Computed values

Q: What does PBE+D3(BJ) give for B1 LuTe?
A: The volume is 26.5 Å³/atom.
In the lab, it shows a volume of 26.48 Å³/atom (diffraction).

Q: What does SevenNet-l3i5 (machine-learned potential) give for AlAg₃ (I4/mmm)?
A: The volume is 17.3 Å³/atom.

Task: estimate the GGA-PBEsol result for VCaAsO₆ (Cm) ((001)-plane biaxial strain: +0.5%).
Answer: volume 14.6 Å³/atom

Q: What does PBE+D3(BJ) give for ZrGeS₃Se (P3m1)?
A: The volume is 21.2 Å³/atom.

Task: estimate the PET-MAD-S 1.6 (machine-learned potential) result for Si (Ia-3) (+3% biaxial strain in the (001) plane).
Answer: volume 19.2 Å³/atom
As measured, unstrained Si (Ia-3) has a volume of 18.26 Å³/atom (diffraction).

Q: What does CHGNet 0.3.0 (machine-learned potential) give for epsilon-FeSi?
A: The volume is 10.9 Å³/atom.

Q: What does r²SCAN give for Co2NiSi6 (I4/mmm) (+2% uniaxial strain along [100])?
A: The volume is 12.7 Å³/atom.

Q: What does DFT-LDA give for AgInAsCl (P3m1)?
A: The volume is 26.5 Å³/atom.

Q: What does rSCAN give for AgPO₃ (R3m)?
A: The volume is 13.8 Å³/atom.
In the lab, AgPO3 (P21/c) shows a volume of 13.11 Å³/atom (diffraction).

Q: What does PBE+U give for Gd2Ir3Si5 (Ibam)?
A: The volume is 16.9 Å³/atom.

Q: What does PET-MAD-S 1.6 (machine-learned potential) give for Ga₂InScO₆ (P-3m1)?
A: The volume is 11.3 Å³/atom.

Task: estimate the rVV10 result for Sn2SbBr (Amm2) (at 1.5 GPa).
Answer: volume 29.8 Å³/atom

Task: estimate the GGA-PBE result for VNb₂TaN₄ (R3m).
Answer: volume 10.3 Å³/atom

Q: What does SevenNet-l3i5 (machine-learned potential) give for SiGeP₂O (P2₁)?
A: The volume is 18.3 Å³/atom.

Q: What does r²SCAN give for SnHfS₃O (Cm)?
A: The volume is 20.9 Å³/atom.

Task: estimate the Stillinger-Weber (force field) result for Zn₄SSe₂Te (Pmm2) (+2% [100] uniaxial strain).
Answer: volume 23.8 Å³/atom

Task: estimate the GGA-PBE result for TaRuP2 (Pmm2).
Answer: volume 14.7 Å³/atom

Task: estimate the GGA-PBE result for ZrHfO4 (P4/mmm) (at 10 GPa).
Answer: volume 10.5 Å³/atom

Task: estimate the GGA-PBEsol result for Suzuki-type Li6MgCl8 (Fm-3m).
Answer: volume 17.5 Å³/atom

Task: estimate the PET-OMat-S (machine-learned potential) result for LaGe2 (P-3m1).
Answer: volume 24.4 Å³/atom

Task: estimate the PET-OMat-S (machine-learned potential) result for InScY₆N₈ (P2/m) ((001)-plane biaxial strain: +0.5%).
Answer: volume 14.2 Å³/atom

Q: What does SevenNet-0+D3(BJ) (machine-learned potential) give for AlGaN₂ (Pmn2₁)?
A: The volume is 10.9 Å³/atom.

Task: estimate the GGA-PBEsol result for GaIr₂As (P-6m2).
Answer: volume 16.1 Å³/atom

Task: estimate the rVV10 result for Mn₂PBr (P3m1).
Answer: volume 22.4 Å³/atom